Comparing methods with experiment: volume

C10H10N4 (P-1): lab: 9.65 Å³/atom (298 K, diffraction) | calculated: r²SCAN+rVV10 8.86 Å³/atom
epsilon-Ag3Sn (Pmmn): lab: 18.49 Å³/atom (diffraction) | calculated: DFT-LDA 17.56 Å³/atom; HSE06 hybrid DFT 19.07 Å³/atom; DFT (PBEsol) 18.16 Å³/atom
TlInP2Se6 (P-1): lab: 26.06 Å³/atom (175 K, diffraction) | calculated: DFT-LDA 24.68 Å³/atom; revTPSS 27.7 Å³/atom; SCAN 27.81 Å³/atom
KTaO3 (Pm-3m): lab: 12.69 Å³/atom (298 K, diffraction) | calculated: DFT (PBE) 13.04 Å³/atom; DFT (PBEsol) 12.71 Å³/atom; r2SCAN meta-GGA 12.71 Å³/atom
LiSn (P2/m): lab: 20.53 Å³/atom (diffraction) | calculated: DFT (PBEsol) 19.94 Å³/atom; DFT (PBE) 20.8 Å³/atom; r2SCAN meta-GGA 20.57 Å³/atom
NH4NbO(C2O4)2·4H2O (P21/m): lab: 9.36 Å³/atom (153 K, diffraction) | calculated: r²SCAN+rVV10 8.86 Å³/atom
PbSb2O6-type CaSb2O6: lab: 13.27 Å³/atom (294 K, diffraction) | calculated: DFT (PBEsol) 13.43 Å³/atom; DFT-LDA 13.23 Å³/atom; PBE0 13.39 Å³/atom
CePt5Sb (R-3): lab: 18.37 Å³/atom (293 K, diffraction) | calculated: DFT (PBE) 18.83 Å³/atom
KInMo2O8 (Pnma): lab: 15.81 Å³/atom (diffraction) | calculated: r2SCAN meta-GGA 15.94 Å³/atom
KPuP2S7 (P21/c): lab: 24.21 Å³/atom (diffraction) | calculated: r2SCAN meta-GGA 24.91 Å³/atom
C3H7ClOSn (P21/c): lab: 11.52 Å³/atom (150 K, diffraction) | calculated: r²SCAN+rVV10 11.03 Å³/atom
Ba3Rh4Ge16 (I4/mmm): lab: 20.64 Å³/atom (293 K, diffraction) | calculated: r2SCAN meta-GGA 20.8 Å³/atom; r²SCAN+rVV10 20.55 Å³/atom
LaZn2 (Imma): lab: 23.00 Å³/atom (diffraction) | calculated: PET-OMat-S (machine-learned potential) 22.54 Å³/atom; DFT (PBEsol) 21.11 Å³/atom; MACE-MPA-0 (machine-learned potential) 22.75 Å³/atom
TmBi2O4Br (P4/mmm): lab: 16.95 Å³/atom (diffraction) | calculated: DFT (PBEsol) 16.82 Å³/atom; r2SCAN meta-GGA 17.13 Å³/atom; PBEsol+U 16.84 Å³/atom
K3NaCr2O8 (P-3m1): lab: 15.97 Å³/atom (diffraction); 15.96 Å³/atom (diffraction) | calculated: r2SCAN meta-GGA 15.63 Å³/atom; PET-OMAD-S (machine-learned potential) 15.67 Å³/atom; DFT (PBE) 16.7 Å³/atom
Ho(CH3ON)2(HCO2)3 (C2): lab: 9.94 Å³/atom (293 K, diffraction) | calculated: r2SCAN meta-GGA 9.75 Å³/atom